* Au$_{6}$PdCd in I4/mmm, at 2 GPa: r2SCAN meta-GGA (remark: doubtful) mean density of states in a window of roughly ±0.2 eV centred on E$_{F}$ 0.287 states/eV per atom
* Ti$_{2}$Hf$_{2}$O in P4/mmm: r2SCAN meta-GGA mean density of states in a window of roughly ±0.2 eV centred on E$_{F}$ 0.717 states/eV per atom
* MoNb$_{2}$TiN$_{4}$ in Pmm2: r²SCAN+SOC mean density of states in a window of roughly ±0.2 eV centred on E$_{F}$ 0.177 states/eV per atom
* Ti4FeNi in P4/mmm: HSE12 mean density of states in a window of roughly ±0.2 eV centred on E$_{F}$ 0.488 states/eV per atom
* Al$_{2}$Cu$_{4}$HfCa in P$\bar{6}$m2: r²SCAN+SOC mean density of states in a window of roughly ±0.2 eV centred on E$_{F}$ 0.435 states/eV per atom
* Al$_{3}$Nb$_{5}$ in Cmmm, same cell size and shape as Nb$_{5}$In$_{3}$: HISS mean density of states in a window of roughly ±0.2 eV centred on E$_{F}$ 0.507 states/eV per atom
* TiSi2-type titanium digermanide, (100) biaxial strain, ε = +2%: r2SCAN meta-GGA mean density of states in a window of roughly ±0.2 eV centred on E$_{F}$ 0.368 states/eV per atom, total energy per atom referenced to zero strain 11.52 meV atom⁻¹, average of the two in-plane principal stresses (tension taken as positive) 5.383 GPa
* Si$_{7}$C in P$\bar{4}$m2, (001) biaxial strain, ε = +1%: SCAN (remark: doubtful: the average over energy may be far from the value at the Fermi level itself, and can even change the other way) mean density of states in a window of roughly ±0.2 eV centred on E$_{F}$ 0.024 states/eV per atom
* W2VSi6 in C222: r2SCAN meta-GGA mean density of states in a window of roughly ±0.2 eV centred on E$_{F}$ 0.261 states/eV per atom
* NbV in P4/nmm: DFT (PBEsol) mean density of states in a window of roughly ±0.2 eV centred on E$_{F}$ 1.496 states/eV per atom, mean Fermi velocity ⟨v$_{F}$⟩ 3.937 10⁵ m/s, direction-averaged Drude plasma frequency 7.267 eV, ab-plane unscreened plasma frequency 7.382 eV, ħω_p,c 7.030 eV, bulk resistivity × MFP, directional mean 4.512 10⁻¹⁶ Ω m²
* IrRu$_{5}$Nb$_{2}$ in Amm2, same cell size and shape as V$_{2}$Ru$_{5}$Ir: DFT (PBEsol) mean density of states in a window of roughly ±0.2 eV centred on E$_{F}$ 1.168 states/eV per atom
* GaCdPdBa in R3m, -1% uniaxial strain parallel to [0001]: HSE06 hybrid DFT mean density of states in a window of roughly ±0.2 eV centred on E$_{F}$ 0.487 states/eV per atom, mean Fermi velocity ⟨v$_{F}$⟩ 6.039 10⁵ m/s, total energy per atom referenced to zero strain 0.433 meV atom⁻¹, uniaxial stress (tension positive) -0.531 GPa
* Ti$_{2}$SrKO$_{6}$ in P4/mmm: OFR2 mean density of states in a window of roughly ±0.2 eV centred on E$_{F}$ 0.450 states/eV per atom
* purple gold (AuAl$_{2}$), ε$_{biax}$ = +2.4% in the (001) plane, all other strains zero: r²SCAN-L mean density of states in a window of roughly ±0.2 eV centred on E$_{F}$ 0.317 states/eV per atom, mean Fermi velocity ⟨v$_{F}$⟩ 10.63 10⁵ m/s, total energy per atom referenced to zero strain 13.75 meV atom⁻¹, average of the two in-plane principal stresses (tension taken as positive) 4.946 GPa
* Cu$_{2}$ScInO$_{2}$Te$_{2}$ in P4mm: DFT (PBEsol) mean density of states in a window of roughly ±0.2 eV centred on E$_{F}$ 0.243 states/eV per atom, arithmetic mean of the Voigt and Reuss shear moduli 18.40 GPa, polycrystalline Young's modulus (Hill) 50.21 GPa, second-order elastic constant C$_{11}$ 127.2 GPa, second-order elastic constant C$_{12}$ 53.23 GPa, second-order elastic constant C$_{13}$ 32.26 GPa
* Si$_{5}$C in P3m1, (0001) biaxial strain, ε = -1.6%: r2SCAN meta-GGA mean density of states in a window of roughly ±0.2 eV centred on E$_{F}$ 0.101 states/eV per atom, total energy per atom referenced to zero strain 5.784 meV atom⁻¹, average of the two in-plane principal stresses (tension taken as positive) -3.382 GPa
* Ir$_{3}$Co$_{2}$Ti$_{3}$ in P$\bar{6}$2m, -2.4% uniaxial strain parallel to [0001]: AM05 mean density of states in a window of roughly ±0.2 eV centred on E$_{F}$ 0.999 states/eV per atom
* Cu$_{2}$Pt$_{3}$Ca in P6/mmm: HSE06 hybrid DFT (remark: doubtful) mean density of states in a window of roughly ±0.2 eV centred on E$_{F}$ 0.251 states/eV per atom
* Ti2As in P-62m: rev-vdW-DF2 (remark: doubtful: the average over energy may be far from the value at the Fermi level itself, and can even change the other way) mean density of states in a window of roughly ±0.2 eV centred on E$_{F}$ 1.203 states/eV per atom
* iron monoboride in Cmcm, sheared by +6.75% between the [100] and [001] axes: HSE12s mean density of states in a window of roughly ±0.2 eV centred on E$_{F}$ 0.175 states/eV per atom, spin polarization near E$_{F}$ -10.72 %, highest spin magnetic moment among all atomic sites 3.309 μB; vs measured: unstrained FeB (Pnma): ordered moment 1.1 μB (for Fe, 4 K, magnetisation)
* GaRh$_{2}$BaAs in I4mm, (100) biaxial strain, ε = +0.5%: r2SCAN meta-GGA mean density of states in a window of roughly ±0.2 eV centred on E$_{F}$ 0.264 states/eV per atom, total energy per atom referenced to zero strain 0.403 meV atom⁻¹, average of the two in-plane principal stresses (tension taken as positive) 0.587 GPa
* Al$_{2}$GaHf in P4/mmm: optB88-vdW mean density of states in a window of roughly ±0.2 eV centred on E$_{F}$ 0.458 states/eV per atom
* Zn$_{6}$Mo in Fm$\bar{3}$m: TM mean density of states in a window of roughly ±0.2 eV centred on E$_{F}$ 0.721 states/eV per atom
* Sn$_{2}$Sc$_{2}$La$_{2}$N in I4/mmm: HSE06 hybrid DFT mean density of states in a window of roughly ±0.2 eV centred on E$_{F}$ 0.613 states/eV per atom, arithmetic mean of the Voigt and Reuss shear moduli 50.97 GPa, polycrystalline Young's modulus (Hill) 125.6 GPa, second-order elastic constant C$_{11}$ 148.6 GPa, second-order elastic constant C$_{12}$ 64.06 GPa, second-order elastic constant C$_{13}$ 32.47 GPa
* Zr$_{2}$Hf in P6/mmm: HSE03 mean density of states in a window of roughly ±0.2 eV centred on E$_{F}$ 0.568 states/eV per atom, mean Fermi velocity ⟨v$_{F}$⟩ 3.545 10⁵ m/s
* BaRhCoP2 in I-4m2: PBEsol+SOC mean density of states in a window of roughly ±0.2 eV centred on E$_{F}$ 0.845 states/eV per atom
* Rh$_{3}$AsP in I2$_{1}$2$_{1}$2$_{1}$, ε$_{biax}$ = +2.4% in the (100) plane, all other strains zero: rev-vdW-DF2 mean density of states in a window of roughly ±0.2 eV centred on E$_{F}$ 0.554 states/eV per atom
* AlIn$_{3}$N$_{3}$Sb in P3m1: DFT (PBEsol) mean density of states in a window of roughly ±0.2 eV centred on E$_{F}$ 0.141 states/eV per atom, arithmetic mean of the Voigt and Reuss shear moduli 32.08 GPa, polycrystalline Young's modulus (Hill) 86.63 GPa, second-order elastic constant C$_{11}$ 144.8 GPa, second-order elastic constant C$_{12}$ 76.33 GPa, second-order elastic constant C$_{13}$ 67.46 GPa
* D022 Ga$_{3}$Nb, -0.8% uniaxial strain parallel to [001]: HSE06 hybrid DFT mean density of states in a window of roughly ±0.2 eV centred on E$_{F}$ 0.097 states/eV per atom, total energy per atom referenced to zero strain 0.858 meV atom⁻¹, uniaxial stress (tension positive) -2.198 GPa
* Pt$_{2}$Nb in Immm, same cell size and shape as NbCo$_{2}$: DFT (PBEsol) mean density of states in a window of roughly ±0.2 eV centred on E$_{F}$ 0.456 states/eV per atom, mean Fermi velocity ⟨v$_{F}$⟩ 6.883 10⁵ m/s
* Cr$_{3}$VB$_{2}$ in Fmm2, +1.6% uniaxial strain parallel to [001]: DFT-LDA mean density of states in a window of roughly ±0.2 eV centred on E$_{F}$ 0.825 states/eV per atom, total energy per atom referenced to zero strain 3.312 meV atom⁻¹, uniaxial stress (tension positive) 7.185 GPa
* ZrHf$_{2}$N in Cmmm: r2SCAN meta-GGA mean density of states in a window of roughly ±0.2 eV centred on E$_{F}$ 0.417 states/eV per atom, mean Fermi velocity ⟨v$_{F}$⟩ 4.273 10⁵ m/s, direction-averaged Drude plasma frequency 3.750 eV, bulk resistivity × MFP, directional mean 18.12 10⁻¹⁶ Ω m²